compound & space group & case & functional & result & expt. \\
\hline
Ca₅Sb₃ & P6₃/mcm & recoil-free γ-ray resonance absorption by antimony-121 & r²SCAN+rVV10 & Sb Mössbauer isomer shift with respect to InSb 1.41 mm/s; Sb Mössbauer quadrupole coupling constant e²qQ 2.00 mm/s; Sb-site V_zz 4.55 ×10²¹ V/m²; η_Q(Sb) 0.99 & - \\
Ba2MgPtO6 & Fm-3m & - & r2SCAN & C_abs/V of a small sphere in water (400–700 nm) 9.4 μm²/μm³; C_abs/V of a small sphere in water (700–1350 nm) 13 μm²/μm³ & - \\
Ni₃Mn₂W(PO₄)₆ & P1 & - & r²SCAN+U & mean Bader atomic volume of nickel 8.5 Å³; mean Bader atomic volume of manganese 10.6 Å³; mean Bader atomic volume of tungsten 8.5 Å³; mean Bader atomic volume of phosphorus 2.9 Å³; mean Bader atomic volume of oxygen 15.1 Å³ & - \\
SrYCuSe3 & Pnma & - & r2SCAN & energy above the hull (EAH) 0.0 meV/atom; E_coh 4.70 eV per atom; density ρ 5.37 g/cc & - \\
Ba2GaBiAs & P21/m & - & r²SCAN+rVV10 & absorptive part of the interband relative permittivity at 3 eV 9.3; absorptive part of the interband relative permittivity at 5 eV 7.1 & - \\
Ca₂AgGa₆Sn & P4̄m2 & - & r2SCAN & plasma frequency 4.65 eV; root-mean-square Fermi velocity 9.03 ×10⁵ m/s; ρλ 21.5 ×10⁻¹⁶ Ω m²; plasma frequency along the direction where it is lowest 2.00 eV; maximum Drude plasma frequency 5.52 eV; best-axis ρλ 15.6 ×10⁻¹⁶ Ω m² & - \\
Mg2Pd4Ga3 & C2/m & - & r2SCAN & number of 4d electrons per palladium atom in filled states 9.4; occupied Pd 4d band centre relative to E_F -3.63 eV; number of 4s electrons per gallium atom in filled states 1.2; occupied Ga 4s band centre relative to E_F -7.10 eV; number of 4p electrons per gallium atom in filled states 2.5; occupied Ga 4p band centre relative to E_F -3.60 eV & - \\
Ce₂PoO₆ & P3̄m1 & - & r2SCAN & d_NN(Po–O) 2.34 Å; d_NN(Ce–O) 2.35 Å & - \\
carlinite (Tl₂S) & - & - & r²SCAN+rVV10 & calculated E_g^dir (with SOC) 1.13 eV & band gap = 1.12 eV (anti-CdI2-type superstructure, optical absorption) \\
NbIr & Pmma & - & r2SCAN & D(E_F) with spin-orbit interaction 0.80 per eV per atom; cohesive energy with SOC 6.95 eV per atom & - \\
In4Ga3Sn2 & C2/c & - & r2SCAN & (ρλ)_max (worst transport axis) 16.9 ×10⁻¹⁶ Ω m² & - \\
MgSe₂O₅ & Pbcn & - & r2SCAN & Mg-site V_zz -0.46 ×10²¹ V/m²; η_Q(Mg) 0.34; magnitude of C_Q(Mg) 2.20 MHz; highest Mg NQR frequency 0.646 MHz; Se-site V_zz -37.3 ×10²¹ V/m²; η_Q(Se) 0.49 & - \\
Heusler YbPd₂Sn & - & - & r2SCAN & unscreened intraband plasma energy 5.29 eV; lowest plasmon energy 13.49 eV; localised surface plasmon Q factor (−ε_1/ε_2) for 633 nm light 0.66; opaque-surface solar absorptance α_sol 38 %; fraction of daylight transmitted by a 10-nm-thick film 40 %; ⟨ε_2^inter⟩ (800–2500 nm) 21 & - \\
Ce₂BeSiC & P2₁/m & - & r2SCAN & mean Bader charge on cerium atoms 1.55 e; mean Bader charge on beryllium atoms 1.38 e; mean Bader charge on silicon atoms -2.23 e; mean Bader charge on carbon atoms -2.25 e & - \\
K2HgPt(CN)6·2H2O & P21/c & - & r²SCAN+rVV10 & K-site V_zz -1.71 ×10²¹ V/m²; η_Q(K) 0.74; magnitude of C_Q(K) 2.49 MHz; highest K NQR frequency 1.35 MHz; O-site V_zz -14.5 ×10²¹ V/m²; η_Q(O) 0.81 & - \\
Ca₂LaUS₆ & R3 & - & r²SCAN+rVV10 & effective mass of electrons 15.00 m_e & - \\
FrCoTaO₂F₄ & C2 & - & r²SCAN+U & m_e*[001] 0.71 m_e; electron effective mass along the b axis 29 m_e & - \\
Ag₂CuTe₂S₆ & C2/m & - & r2SCAN & plasma frequency 1.35 eV; root-mean-square Fermi velocity 2.28 ×10⁵ m/s; ρλ 65.7 ×10⁻¹⁶ Ω m²; plasma frequency along the direction where it is lowest 1.15 eV; maximum Drude plasma frequency 1.53 eV; best-axis ρλ 52.0 ×10⁻¹⁶ Ω m² & - \\
YbMnGe & Pnma & - & r2SCAN & λ_dip (reflectance) 520 nm; dip reflectance 44 % & - \\
NaLuPdO₃ & C2/m & - & r²SCAN shifted to the HSE06 gap & calculated E_onset − E_g 0.53 eV; threshold energy for direct absorption of 10 per micrometer 3.20 eV; linear absorption coefficient (direct transitions, 589 nm) 0.00 per μm; limiting efficiency of a 0.5-micrometre-thick solar cell based on the direct absorption spectrum 7.0 % & - \\
D03 Fe3Ga & Fm-3m & - & r2SCAN & ΔE_f -0.06 eV per atom & - \\
Fe₂RhPd & P4/mmm & - & r2SCAN & plasma frequency 6.15 eV; root-mean-square Fermi velocity 5.06 ×10⁵ m/s; ρλ 8.77 ×10⁻¹⁶ Ω m²; plasma frequency along the direction where it is lowest 5.86 eV; maximum Drude plasma frequency 6.68 eV; best-axis ρλ 7.62 ×10⁻¹⁶ Ω m² & - \\
Y₂SnSb & Cmcm & - & r²SCAN+rVV10 & number of 4d electrons per yttrium atom in filled states 2.1; number of 5s electrons per tin atom in filled states 1.4; occupied Sn 5s band centre relative to E_F -7.56 eV; number of 5p electrons per tin atom in filled states 2.9; occupied Sn 5p band centre relative to E_F -2.38 eV; number of 5s electrons per antimony atom in filled states 1.5 & - \\
Ta₄Cr₃ & P6/mmm & - & r2SCAN & magnetic moment per atom 0.03 Bohr magnetons per atom & - \\